1. Hf2Ir (space group I4/mcm): r²SCAN mean atomic volume 20 Å³ per atom
2. hcp Al (space group P63/mmc): PET-OMat-S (machine-learned potential) mean atomic volume 17 Å³ per atom [experiment: Al (Fm-3m): volume 16.41 Å³/atom (diffraction)]
3. YScAl2N4 (space group P4mm): GW (G₀W₀@PBE) calculated electronic band gap 1.0 eV
4. defect chalcopyrite cadmium thiogallate: DFT-LDA mean atomic volume 21 Å³ per atom [experiment: volume 22.37 Å³/atom (diffraction)]
5. ordered Sc0.75Al0.25N (space group I4/mmm), ε_biax = +1% in the (001) plane: GGA-PBEsol calculated min. direct gap 0.277 eV
6. Hf2Ge (space group I4/mcm), ε_biax = +1.5% in the (001) plane: PW91 electronic density of states near the Fermi level (within about 0.2 eV) 0.400 states/eV per atom
7. VNbCS (space group R3m): MACE-MPA-0 (machine-learned potential) formation energy -0.7 eV/atom
8. half-Heusler titanium cobalt antimonide (space group F-43m), at a pressure of 2 GPa: GGA-PBEsol a-axis lattice constant 5.794 Å, volumetric mass density 7.806 g/cc, mean NN distance 2.509 Å, minimum distance from Sb to its nearest neighbors 2.509 Å, longest Sb bond length in the first coordination shell 2.509 Å, volume change -1.222 % [experiment: TiCoSb (C1b half-Heusler, F-43m) at ambient pressure: a = 5.883 Å (X-ray powder diffraction)]
9. rock-salt PbSe (space group Fm-3m), +3.6% uniaxial strain along [001], other dimensions held: GGA-PBEsol mean NN distance 3.052 Å, minimum distance from Pb to its nearest neighbors 3.052 Å, longest Pb bond length in the first coordination shell 3.162 Å
10. CaCu2 (space group I4/mmm): PET-MAD-S 1.6 (machine-learned potential) lowest optical phonon frequency at Γ (imaginary shown as negative) 132.5 1/cm
11. fcc gold, at a pressure of 3 GPa: GGA-PBEsol C44 40.28 GPa, ν_H 0.433, longitudinal wave velocity of the polycrystalline aggregate 3.414 km/s, S-wave velocity of the polycrystalline material 1.171 km/s, Debye temperature from elastic constants 155.0 K [experiment: Au (3-layer polytype, Fm-3m) at ambient pressure: Debye temperature 170 K (calorimetric, Debye curve fitted where Cm = half of 3R); Au (Fm-3m) at ambient pressure: Poisson's ratio 0.42 (hard drawn), longitudinal speed of sound 3.24 km/s (approximate), transverse speed of sound 1.2 km/s (approximate); Au (fcc, Fm-3m) at ambient pressure: C44 43.6 GPa (single crystal)]
12. BAlP2 (space group P-4m2): DFT-LDA calculated electronic band gap 0.5 eV
13. ordered CsI0.25Cl0.75 (space group Im-3m): GGA-PBEsol volumetric mass density 4.260 g/cc, mean NN distance 3.645 Å, a-axis lattice constant 8.417 Å, average bond length from Cl to its 8 closest atoms 3.645 Å, average bond length from I to its 8 closest atoms 3.645 Å
14. cubic zinc selenide, ε_biax = +0.75% in the (001) plane: GGA-PBE hole effective mass m_h* harmonically averaged over directions 0.230 m₀, energy difference ΔE with respect to the unstrained lattice 0.606 meV/atom, mean biaxial stress (tension positive) 0.541 GPa [experiment: unstrained ZnSe (F-43m): hole mass 0.6 m_e (density-of-states)]
15. beta-beryllium oxide, strained +2.25% in shear between [100] and [001]: r²SCAN energy difference ΔE with respect to the unstrained lattice 1.568 meV/atom, shear stress 3.117 GPa
16. Al3PSb2 (space group I-4m2): GGA-PBEsol formation energy -0.2 eV/atom